formula & space group & case & functional & remark & result & experiment \\
\hline
InNiSc$_{2}$ & P4/mmm, no. 123 & - & LDA & - & V/N 17.6 Å3/atom & - \\
Sc3TlIn2Te6 & C2/m & - & r²SCAN & - & V/N 31.2 Å3/atom & - \\
AlAsO$_{4}$ & I$\bar{4}$, no. 82 & - & vdW-DF & - & calculated band gap 4.84 eV & - \\
ordered AlAs$_{0.5}$Sb$_{0.5}$ & P3m1, no. 156 & at 1.5 GPa & r²SCAN & - & V/N 25.5 Å3/atom & - \\
Be$_{2}$C$_{3}$ & Pnnm, no. 58 & +1.2% uniaxial strain along [010] & LDA & - & calculated E$_{g}$ (direct) 2.232 eV & - \\
CoV$_{2}$ & I4/mcm, no. 140 & - & MACE-MPA-0 (machine-learned potential) & - & V/N 12.5 Å3/atom & - \\
TlAsTe$_{2}$ & R3m, no. 160 & - & LC-ωPBE+SOC & - & V/N 30.9 Å3/atom & - \\
ZnAl2Se3Te & P1 & - & PBEsol & doubtful & hole conductivity effective mass (directional harmonic mean) 0.360 m_e & - \\
orthorhombic perovskite NbKO$_{3}$ & - & +2.4% biaxial strain in the (001) plane, other dimensions held & MACE-MPA-0 (machine-learned potential) & - & elastic strain energy 13.65 meV/atom; mean biaxial stress (tension positive) 6.263 GPa & - \\
In$_{2}$HgSrGe & I4mm, no. 107 & - & HSE06 & - & V/N 26.9 Å3/atom & - \\
SiGe$_{4}$C & P3m1, no. 156 & at 4.5 GPa & LDA & - & V/N 17.1 Å3/atom & - \\
ordered Mg$_{0.75}$Cd$_{0.25}$S & Cmmm, no. 65 & - & r²SCAN & - & V/N 18.3 Å3/atom & - \\
Nb$_{4}$Al & I4/m, no. 87 & - & PET-MAD-S 1.6 (machine-learned potential) & - & lowest optical-branch frequency at the BZ center (negative for an imaginary mode) 148.4 cm⁻¹ & - \\
AuLaO$_{2}$ & R$\bar{3}$m, no. 166 & at 4 GPa & r²SCAN & - & volume change -3.487 % & - \\
Ba4Te3S & Pm-3m & - & r2SCAN+D3(BJ) & - & ΔH$_{f}$ -2.16 eV atom⁻¹ & - \\
Zn$_{3}$HgSe$_{2}$Te$_{2}$ & R3m, no. 160 & +1% uniaxial strain along [1-100] & CAM-B3LYP+SOC & - & calculated E$_{g}$ (direct) 2.425 eV; elastic strain energy 0.547 meV/atom; axial stress under uniaxial loading (tensile positive) 0.653 GPa & - \\
ordered Lu$_{2}$Te$_{1.5}$S$_{1.5}$ & Pm, no. 6 & - & PBEsol & doubtful & ε$_{∞}$ (isotropic average) 9.027; directionally averaged long-wavelength refractive index 3.005 & - \\
Zn$_{2}$IrAg & I$\bar{4}$m2, no. 119 & on the lattice of MgIrZn2 & LDA & - & calculated band gap 0.00 eV & - \\
AlGaPSb & P$\bar{4}$m2, no. 115 & - & HSE06 & - & calculated band gap 1.03 eV & - \\
SnHgK$_{2}$Te$_{4}$ & I$\bar{4}$2m, no. 121 & - & HSE06@PBE & - & calculated band gap 0.98 eV & - \\
Sn$_{3}$Mo$_{4}$Sc$_{4}$Ge & I4mm, no. 107 & - & PET-OMat-S (machine-learned potential) & - & ΔH$_{f}$ -0.29 eV atom⁻¹ & - \\
ordered Si$_{0.5}$Ge$_{0.5}$ & Amm2, no. 38 & - & Tersoff (force field) & without LO-TO splitting & ω$_{max}$(Γ) 497 cm⁻¹ & Si0.5Ge0.5 (diamond-type random alloy, Fd-3m): highest zone-centre phonon 490 cm⁻¹ (film, 300 K, Raman scattering) \\
bromargyrite (AgBr) & - & - & r²SCAN & without LO-TO splitting & ω$_{max}$(Γ) 83 cm⁻¹ & highest zone-centre phonon 85 cm⁻¹ (25 K, far-infrared reflection) \\
BiMgSbF$_{12}$ & P1, no. 1 & +1.5% biaxial strain in the (001) plane & r2SCAN+D3(BJ) & without LO-TO splitting & ω$_{max}$(Γ) 692 cm⁻¹ & - \\